{"formula": "β-Cr2N", "sg": "P-31m", "case": "at 4 GPa", "expt.": "Cr2N (P-31m) at ambient pressure: band gap 0 eV (metallic, no gap)", "xc": "PBEsol+DMFT", "theoretical bandgap energy [eV]": 0.00}
{"formula": "MgCdZn₄Te₆", "sg": "P3m1, no. 156", "xc": "HSE06", "electron effective mass [mₑ]": 0.12}
{"formula": "sodium hexafluoroiridate(IV) (Na₂IrF₆)", "sg": "P3̄1m, no. 162", "xc": "HSE06", "mean atomic volume [Å3/atom]": 13.6}
{"formula": "FeCo₃Al₂", "sg": "P4/mmm, no. 123", "case": "under uniaxial strain of -0.5% in the [001] direction", "xc": "WC", "uniaxial stress σ (positive in tension) [GPa]": -0.915}
{"formula": "molybdenum diarsenide (MoAs₂)", "sg": "Cmc2₁, no. 36", "case": "pressure: 12 GPa", "expt.": "MoAs2 (C2/m) at ambient pressure: band gap 0 eV (a metal, no gap)", "xc": "PBEsol", "theoretical bandgap energy [eV]": 0.00}
{"formula": "Cs₂CrClBr₅", "sg": "I4mm, no. 107", "case": "magnetic ordering: ferromagnetic", "xc": "PBEsol", "E_f [eV per atom]": -1.36}
{"formula": "Pd8Te", "sg": "I4/mmm", "case": "+2.25% uniaxial strain along [110]", "xc": "r2SCAN", "unit-cell parameter a [angstrom]": 8.348, "c-axis lattice parameter [angstrom]": 4.048, "ρ_calc [g/cm3]": 11.54, "nearest-neighbor distance averaged over all atoms [angstrom]": 2.766, "minimum first-shell distance around Pd [angstrom]": 2.758, "first-shell Pd bond distance (max.) [angstrom]": 2.879}
{"formula": "YCuPb", "sg": "P6₃/mmc, no. 194", "xc": "rev-vdW-DF2", "DOS within ~0.2 eV of E_F [states/eV per atom]": 0.349}
{"formula": "Na3TaSe4", "sg": "I-42m", "xc": "GAM", "Hill shear modulus [GPa]": 5.18, "Hill-averaged Young's modulus [GPa]": 14.22, "elastic tensor component C11 [GPa]": 25.93, "elastic tensor component C12 [GPa]": 14.57, "elastic tensor component C13 [GPa]": 15.67}
{"formula": "wurtzite zinc polonide", "case": "+3% equibiaxial strain in (0001), other strain components zero", "xc": "r²SCAN0", "energy relative to the unstrained structure [meV per atom]": 17.61, "average of the two in-plane principal stresses (tension taken as positive) [GPa]": 3.196}
{"formula": "Sc2NiIn8", "sg": "P4/mmm", "xc": "r2SCAN", "DOS within ~0.4 eV of E_F [states/eV per atom]": 0.394}
{"formula": "ZrTa₂C₃", "sg": "I4/mmm, no. 139", "case": "under uniaxial strain of -1.2% in the [100] direction", "xc": "SevenNet-0 (machine-learned potential)", "mean atomic volume [Å3/atom]": 11.8}
{"formula": "Sr₂MgBN₃", "sg": "P4/mmm, no. 123", "xc": "PBEsol", "mean atomic volume [Å3/atom]": 15.6}
{"formula": "low-temperature monoclinic BaBiO3", "sg": "P21/c", "case": "+3.6% shear strain between [010] and [100]", "xc": "PBEsol", "energy relative to the unstrained structure [meV per atom]": 3.524, "shear stress τ [GPa]": 1.878}
{"formula": "YMn₂SnSi", "sg": "I4mm, no. 107", "xc": "PBEsol", "DOS within ~0.4 eV of E_F [states/eV per atom]": 0.569, "largest atomic spin magnetic moment [μ_B]": 2.178}
{"formula": "strontium plumbate (SrPbO₃)", "sg": "I4/mcm, no. 140", "expt.": "SrPbO3 (Pnma): formation enthalpy -949.4 kJ/mol, or -1.968 eV/atom (powder, 298.15 K, isoperibol solution calorimetry in 6M HCl)", "xc": "SevenNet-0 (machine-learned potential)", "E_f [eV per atom]": -1.74}